DFT results

compound & space group & case & functional & remark & result & experiment \\
\hline
tetragonal ordered Rb0.5Na0.5PbCl3 & P4/mmm & - & BLYP & - & reciprocal of the direction-averaged inverse hole effective mass 0.157 mₑ & - \\
Nb3AsP2 & C2 & +0.8% biaxial strain in the (001) plane & r2SCAN meta-GGA & - & V/N 17 Å3/atom & - \\
tetragonal TeMoO6 & P4/mmm & at 7.5 GPa & DFT (PBEsol) & - & unit cell dimension a 3.744 Å; cell parameter along the c axis 7.479 Å; crystal density 5.062 g cm⁻³; avg. NN distance rNN 1.869 Å; mean distance between the tellurium site and the 6 closest atoms 1.873 Å & - \\
rhombohedral ordered Ge0.125Si0.875C & R3m & -0.8% biaxial strain in the (0001) plane & r2SCAN meta-GGA & - & me* 0.51 mₑ & - \\
cotunnite-type CaH2 & Pnma & -2.4% biaxial strain in the (010) plane & PBE+D3(BJ) & - & V/N 11 Å3/atom & unstrained CaH2 (Pnma): volume = 12.23 Å³/atom (293 K, diffraction) \\
B1 InN & - & - & DFT (PBE) & - & B0 162 GPa & bulk modulus = 170 GPa \\
Ga5AlN2P4 & Cm & - & MACE-MPA-0 (machine-learned potential) & - & V/N 18 Å3/atom & - \\
orthorhombic ordered Zr0.5Ti0.5GeS4 & Immm & - & DFT (PBE) & - & calculated energy band gap 0.0 eV & - \\
MgZn4S3Se2 & R3m & -1.2% uniaxial strain along [1-100] & DFT (PBE) & - & reciprocal of the direction-averaged inverse hole effective mass 0.391 mₑ; energy relative to the unstrained structure 0.752 meV atom⁻¹; longitudinal stress in uniaxial tension (+) or compression (−) -0.891 GPa & - \\
rhombohedral InFe3O6 & R3 & +2% biaxial strain in the (0001) plane & DFT-LDA & - & magnetic moment 0.5 Bohr magnetons per atom & - \\
monoclinic Sn4NF4Cl & Cm & - & DFT-LDA & doubtful: it includes the strain energy of another functional's geometry & formation energy per atom -1.5 eV atom⁻¹ & - \\
tetragonal WMoCuAl5 & P4/mmm & +0.8% biaxial strain in the (001) plane & PW91 & - & V/N 15 Å3/atom & - \\
hexagonal VSeTe & P-6m2 & P-6m2 order with 5% unlike pairs & DFT-LDA & - & magnetic moment 0.3 Bohr magnetons per atom & - \\
Ag3Cu3Sn2 & Amm2 & +0.8% biaxial strain in the (001) plane & PET-OMat-S (machine-learned potential) & - & V/N 17 Å3/atom & - \\
monoclinic LuZrPtAu3 & Cm & at 8 GPa & DFT (PBE) & - & unit cell dimension a 9.417 Å; cell length b 3.528 Å; cell parameter along the c axis 7.118 Å; crystal density 15.92 g cm⁻³; avg. NN distance rNN 2.833 Å; minimum distance from Pt to its nearest neighbors 2.763 Å & - \\
orthorhombic TaZr2MoB8 & Pmmm & - & PET-OMat-S (machine-learned potential) & without LO-TO splitting & maximum zone-center phonon frequency (no LO-TO splitting) 773 cm-1 & - \\